Calculated properties

Task: estimate the HSEsol result for a NiV2O6(0 1 0) slab (Amm2) (slab thickness = 8.0 Å).
Answer: E_vac − E_CBM 6.36 eV

Q: What does GAM give for neutral antisite indium on the phosphorus sublattice in In5P2AsSb2 (Cm) (relative to the pure elements, supercell of 30 atoms) (remark: doubtful)?
A: The defect formation enthalpy ΔH_f is 1.89 eV.

Task: estimate the r2SCAN result for a RuIr2Co(1 1 0) slab (P4/mmm) (slab thickness = 3.8 Å).
Answer: density of states N(E) averaged over approximately E_F ± 0.2 eV 0.843 states/eV per atom, spin polarisation of the electronic states near the Fermi level 10.01 % and maximum local spin moment 2.063 μ_B

Q: What does TM give for gallium at the aluminum position in FeAlGe (P42/mmc) (25% Ga substitution)?
A: The density of states N(E) averaged over approximately E_F ± 0.4 eV is 0.659 states/eV per atom.

Task: estimate the r2SCAN+rVV10 result for selenium at the phosphorus position (site 2 of 2) in La4P3F (Cmmm) (substituted fraction x = 1/12) (remark: doubtful: the cells may differ in a second way, such as a distortion that only some of them made, so their differences needn't come from the stated change).
Answer: density of states N(E) averaged over approximately E_F ± 0.4 eV 0.426 states/eV per atom

Q: What does rVV10 give for SnZnSe2 (P63mc)?
A: The K_0 is 28 GPa.

Task: estimate the BLYP result for a neutral missing zinc atom in Zr2MnZn (P4/mmm) (relative to the pure elements, supercell of 32 atoms) (remark: doubtful: it includes the strain energy of another functional's geometry).
Answer: defect formation enthalpy ΔH_f 0.79 eV

Task: estimate the PBEsol result for the (11-20) surface of Pd2NiGe4 (R-3m) (7.7 Å film).
Answer: surface energy σ 1.11 J m⁻²

Task: estimate the vdW-DF result for SrCaMnSe3 (Cmcm) (remark: not the ground state).
Answer: computed largest gap near E_F 0.950 eV and computed gap between the highest occupied and lowest unoccupied levels 0.950 eV

Q: What does optPBE-vdW give for KF (P63/mmc)?
A: The computed band gap is 5.86 eV.
In the lab, KF (rock salt, Fm-3m) shows a band gap of 10.8 eV (mostly low-temperature values).

Task: estimate the HSE06 result for a neutral missing tin atom in AgAu3Sn (C2/c) (relative to the pure elements, supercell of 30 atoms) (remark: doubtful: it includes the strain energy of another functional's geometry).
Answer: defect formation enthalpy ΔH_f 0.58 eV

Task: estimate the r2SCAN result for La2HfZrO7 (Imma).
Answer: computed largest gap near E_F 4.625 eV and computed gap between the highest occupied and lowest unoccupied levels 4.625 eV

Q: What does PBEsol give for germanium at the aluminum position in InGa2AlSb4 (I-4) (substituted fraction x = 1/4)?
A: The computed gap between the highest occupied and lowest unoccupied levels is 0.000 eV.

Q: What does PBEsol give for mercury at the gallium position (4-fold site) in Sr2ZnGa3Al4 (P-4m2) (substituted fraction x = 1/12)?
A: The substitution energy E_sub is 0.09 eV.

Q: What does PET-OMat-S (machine-learned potential) give for an YCu3P2(11-20) slab (P-3m1) (slab thickness = 5.9 Å)?
A: The surface energy σ is 1.00 J m⁻².

Q: What does HSE06 give for a neutral missing strontium atom (next to 12 Pt and 4 Sr) in Sr3Pt8Zn (Cm) (relative to the pure elements, supercell of 36 atoms) (remark: doubtful: it includes the strain energy of another functional's geometry)?
A: The defect formation enthalpy ΔH_f is 2.97 eV.

Task: estimate the rev-vdW-DF2 result for NbSnTeS2Se (Cm).
Answer: density of states N(E) averaged over approximately E_F ± 0.4 eV 0.399 states/eV per atom

Task: estimate the r2SCAN+SOC result for AuAlS2 (C2/c).
Answer: atomic volume 18.9 Å^3/atom

Q: What does EV93 give for a HgZn3S3Te(11-20) slab (P3m1) (slab thickness = 4.0 Å)?
A: The E_vac − E_CBM is 3.04 eV.

Task: estimate the PBEsol result for CsIBr (Cm).
Answer: ΔE_f -1.34 eV atom⁻¹

Task: estimate the PBEsol result for Cu3AgGe4P4S4 (R3m).
Answer: elastic tensor component C44 34.49 GPa, highest Γ-point phonon frequency of the simulation cell 389.4 cm⁻¹, CuGePS–AgGePS mixing energy (R3m endmembers as reference) 10.09 meV per atom, Poisson's ratio (Hill) 0.322, polycrystalline longitudinal sound velocity 5.299 km s⁻¹ and isotropic aggregate V_S 2.715 km s⁻¹

Q: What does r2SCAN give for Zn3TeSe2 (I212121)?
A: The electron effective mass is 0.10 m₀.

Q: What does rev-vdW-DF2 give for ZrIrIn5 (P4/mmm)?
A: The density of states N(E) averaged over approximately E_F ± 0.4 eV is 0.452 states/eV per atom.

Q: What does r2SCAN give for yttrium at the lutetium position in La2LuScO6 (P-6m2) (substituted fraction x = 1/4)?
A: The cell parameter a is 3.793 Å, the unit-cell parameter c is 12.59 Å, the average distance from the impurity site to the 5 nearest atoms is 2.215 Å and the change in cell volume per atom is 0.473 %.

Q: What does PBEsol+D3 give for a Ga2GeS(1 1 0) slab (I-42d) (slab thickness = 4.0 Å)?
A: The E_vac − E_CBM is 3.65 eV.

Q: What does LDA give for Mg2RhAu (Fm-3m)?
A: The density of states N(E) averaged over approximately E_F ± 0.2 eV is 0.491 states/eV per atom and the average Fermi velocity is 5.996 10⁵ m/s.

Task: estimate the BLYP result for a neutral Ca vacancy (20-fold site) in Ca3Pt7Al2 (C2/m) (36-atom cell, from the pure elements) (remark: doubtful: it includes the strain energy of another functional's geometry).
Answer: defect formation enthalpy ΔH_f 1.74 eV

Q: What does r2SCAN+rVV10 give for a neutral missing actinium atom in a sheet of AcPtI (24-atom host supercell) (remark: doubtful)?
A: The net spin magnetisation per cell is 0.310 μ_B and the maximum local spin moment is 0.041 μ_B.

Task: estimate the HSE06 result for Er2Si2O7 (C2/m).
Answer: maximum local spin moment 2.957 μ_B
When it is measured, the ordered moment is 6.61 μB (for Er, at 0.32 K, by neutron diffraction, on a powder).

Task: estimate the PBEsol result for a neutral missing nitrogen atom (site 2 of 6) in HfZrTi4N6 (P3m1) (relative to the pure elements, supercell of 48 atoms).
Answer: defect formation enthalpy ΔH_f 3.07 eV

Q: What does TASK give for magnesium at the platinum position in PtTe (R-3m) (7.14% Mg substitution)?
A: The density of states N(E) averaged over approximately E_F ± 0.4 eV is 0.440 states/eV per atom.

Q: What does r2SCAN give for a Cs2TaBr6(1 1 0) slab (Fm-3m) (slab thickness = 3.8 Å)?
A: The workfunction is 3.58 eV.